TaAl$_{8}$ (I4/mmm) / PET-OMat-S (machine-learned potential) / atomic volume: 16.6 Å^3/atom
Pd$_{5}$PbP (P4/mmm) / LAK / theoretical bandgap: 0.00 eV
ordered Mg$_{0.8}$Zn$_{0.2}$Te (R-3m) / r2SCAN / calculated density: 5.164 g/cc / mean NN distance: 2.943 Å / lattice constant a: 4.173 Å / length of lattice vector c: 51.20 Å / mean Te-site bond distance (CN = 6): 2.953 Å
KInP$_{2}$S$_{7}$ (C2), pressure: 1 GPa / LDA / theoretical bandgap: 1.99 eV
Ti$_{2}$Pt$_{2}$In (P4/mbm) / r2SCAN (remark: doubtful) / n at 589 nm: 3.479
As$_{3}$SeS$_{2}$Cl$_{3}$ (P1), P1 ordering, 53% unlike pairs / rVV10 / calculated density: 3.510 g/cc / mean NN distance: 2.456 Å / lattice constant a: 6.636 Å / unit-cell parameter b: 6.641 Å / length of lattice vector c: 12.32 Å
PuSe (Pm-3m) / r2SCAN / magnetic moment per atom: 3.00 μ_B/atom
Hg$_{7}$Ag$_{2}$ (P-31m), using the Au$_{7}$Ag$_{2}$ cell parameters / PBEsol+D3(BJ) / DOS within ~0.2 eV of E$_{F}$: 0.301 states/eV per atom
Hf$_{4}$InC$_{2}$Bi (P-6m2) / MACE-MPA-0 (machine-learned potential) / Hill shear modulus: 73.27 GPa / modulus of elasticity (Hill average): 186.5 GPa / elastic tensor component C$_{11}$: 245.1 GPa / elastic tensor component C$_{12}$: 100.4 GPa / elastic tensor component C$_{13}$: 79.25 GPa / elastic tensor component C$_{33}$: 224.8 GPa
ZrNiSi3 (Cmmm), at 6 GPa / PBEsol / atomic volume: 14.2 Å^3/atom
cubic double perovskite Ba$_{2}$UZnO$_{6}$ / r2SCAN / atomic volume: 14.8 Å^3/atom
SrCaZnP2 (Cmc21) / PET-OMat-S+D3(BJ) (machine-learned potential) / Hill shear modulus: 35.96 GPa / modulus of elasticity (Hill average): 88.27 GPa / Voigt-Reuss-Hill Poisson ratio ν$_{VRH}$: 0.227 / speed of sound (longitudinal, polycrystalline): 5.204 km s⁻¹ / v$_{t}$ (polycrystal): 3.091 km s⁻¹ / θ$_{D}$ from the mean sound velocity: 360.9 K
ZnSbAs (P3m1), -3% equibiaxial strain in (0001) / PBEsol / DOS within ~0.2 eV of E$_{F}$: 0.354 states/eV per atom / Fermi-surface average of v$_{F}$: 9.973 10⁵ m/s / total energy per atom referenced to zero strain: 12.31 meV per atom / mean in-plane normal stress in the tension-positive convention: -3.130 GPa
CdMgSeTe (R3m) / LDA / harmonic average of the effective mass of holes over crystal directions: 0.252 m₀ / Hill shear modulus: 13.65 GPa / modulus of elasticity (Hill average): 37.57 GPa / elastic tensor component C$_{11}$: 76.77 GPa / elastic tensor component C$_{12}$: 42.13 GPa
BeMg2Te2Se (Cm) / HSE12 / theoretical bandgap: 2.69 eV
Cu$_{2}$ZnGeTe$_{4}$ (I-4), +0.5% uniaxial deformation along [001] / vdW-DF / total energy per atom referenced to zero strain: 0.075 meV per atom / uniaxial stress σ (positive in tension): 0.156 GPa
InSH (Pm), +1% uniaxial strain along [001] / TPSSh / theoretical E$_{g}$^dir: 2.442 eV
La$_{2}$Pd$_{4}$GaAl$_{3}$ (P-4m2), -1.2% uniaxial deformation along [001] / r2SCAN / DOS within ~0.2 eV of E$_{F}$: 0.601 states/eV per atom / total energy per atom referenced to zero strain: 0.261 meV per atom / uniaxial stress σ (positive in tension): -0.569 GPa
ordered Cs$_{0.75}$Na$_{0.25}$Te (Immm), +1.6% uniaxial deformation along [001] / HSE06 / theoretical bandgap: 1.07 eV
Pt$_{5}$SSe$_{4}$Te$_{5}$ (P3m1), +0.5% equibiaxial strain in (0001) / r²SCAN+D3(BJ) / strain along the (0001) plane normal: -0.745 %
WIr$_{2}$Co (I4/mmm), FM configuration / MS1 (remark: doubtful) / atomic volume: 13.6 Å^3/atom
CaLaSe$_{2}$ (P4/mmm), -0.75% equibiaxial strain in (001) / r2SCAN / atomic volume: 27.1 Å^3/atom
Fe$_{5}$Pt$_{4}$Pd (Pmmm) / EAM (force field) (remark: without LO-TO splitting) / highest-frequency Γ mode without LO–TO splitting: 241 cm^-1
Pb$_{2}$ZnGe$_{2}$O$_{7}$ (P-42$_{1}$m) / r2SCAN / lattice constant a: 8.222 Å / length of lattice vector c: 5.419 Å / calculated density: 6.681 g/cc / mean NN distance: 1.870 Å / smallest first-neighbour distance of oxygen: 1.730 Å / longest O bond length in the first coordination shell: 1.957 Å
Ag7Pb (Fm-3m) / WC / atomic volume: 17.9 Å^3/atom
TiSn$_{2}$S$_{3}$Se$_{3}$ (R3), +1% uniaxial deformation along [11-20] / HSE06+D3 / atomic volume: 24.2 Å^3/atom
Ir$_{2}$PtAl$_{3}$ (Cmmm) / PBEsol / ΔE$_{f}$: -0.92 eV per atom
EuPtAl2 (R-3m) / HSE06 (remark: without LO-TO splitting) / highest-frequency Γ mode without LO–TO splitting: 355 cm^-1
Pd$_{6}$CoNi$_{2}$Sn$_{3}$ (C2/m) / MACE-MPA-0 (machine-learned potential) (remark: without LO-TO splitting) / highest-frequency Γ mode without LO–TO splitting: 210 cm^-1
Ti3Sn (Cmcm) / r2SCAN / lattice constant a: 5.733 Å / unit-cell parameter b: 10.49 Å / length of lattice vector c: 4.736 Å / calculated density: 6.116 g/cc / mean NN distance: 2.819 Å / smallest first-neighbour distance of tin: 2.866 Å; vs experiment: a = 5.87, b = 10.37, c = 4.76 Å (93 K, powder X-ray diffraction, on the paper's own axes); Ti3Sn (P63/mmc): density 6 g/cm³
Y3Sb2Te (P-3m1) / HSE06 / elastic tensor component C$_{33}$: 97.17 GPa / elastic tensor component C$_{44}$: 54.30 GPa / Voigt-Reuss-Hill Poisson ratio ν$_{VRH}$: 0.243 / speed of sound (longitudinal, polycrystalline): 4.402 km s⁻¹ / v$_{t}$ (polycrystal): 2.564 km s⁻¹ / θ$_{D}$ from the mean sound velocity: 274.2 K
ScAlO3 (P21/m) / PBEsol / θ$_{D}$ from the mean sound velocity: 677.9 K